Simulation summary

crystal  space group  method  ΔEf [eV/atom]  experiment
Hf26N35  C2/m  r2SCAN  -1.81  -
GeB2O4  Pna21  r2SCAN  -2.16  -
ZrWSi  Pnma  r2SCAN  -0.68  -
Hg2WMoO8  Pc  r2SCAN  -1.63  -
Pt3Sn  P63/mmc  r2SCAN  -0.34  Pt3Sn (Pm-3m): formation enthalpy -200.8 kJ/mol, or -0.5204 eV/atom (298 K, direct calorimetry)
Sr3La4Ge13  Cmcm  PBEsol  -0.65  -
KPtGa6  P4/nmm  r2SCAN  -0.36  -
LiHf2ZrRu2Ir3Al2Si  Imm2  r2SCAN  -0.92  -
silver orthomolybdate  Pnma  r2SCAN+rVV10  -1.30  Ag2MoO4 (Fd-3m): formation enthalpy -200.5 kcal/mol (298 K)
thallium indium selenide  R-3m  r2SCAN+rVV10  -0.65  -
GeTa2Te4  Pnnm  r2SCAN+rVV10  -0.20  -
ScHfN  Cmmm  r2SCAN  -1.32  -
Ba3Y2Zr2Si16N28  Cmm2  r2SCAN  -1.37  -
Cu3AsTe4  Pmn21  r2SCAN  -0.05  -
Sr7HgTe7  P4/nmm  r2SCAN  -1.88  -
CsBe8Hf8Te8  P2/m  r2SCAN+rVV10  -0.67  -
Tl2Sc6Sb3Te6  P-31m  r2SCAN  -1.12  -
Sr7Al2Se9  P312  r2SCAN+rVV10  -1.97  -
Bi7Cu8P16TeSe48  C2  r2SCAN+D4  -0.19  -
KTlCS3  Cc  r2SCAN+rVV10  -0.43  -
La3NTe3  Cmce  r2SCAN+rVV10  -1.91  -
VO2Br  P21/m  r2SCAN+rVV10  -2.01  -
Tl2ZrSnS4  C2/c  r2SCAN+rVV10  -1.02  -
LiGeTa2O6  R3m  r2SCAN  -2.42  -
CuSn2As3  Cc  r2SCAN+rVV10  -0.09  -
NbCoGe  Pnma  r2SCAN  -0.42  -
AlV(P2O7)2  P-1  r2SCAN+rVV10  -2.53  -
Na8(O2)(OH)6  P-1  r2SCAN+rVV10  -1.40  -
Na17CaMg18RhBi17  Pmm2  r2SCAN+rVV10  -0.47  -
GaAl3O6  P21/m  r2SCAN  -2.98  -
indium metal  Fddd  r2SCAN+rVV10  0.00  -
CsCuF4  Cmc21  r2SCAN+rVV10  -2.16  -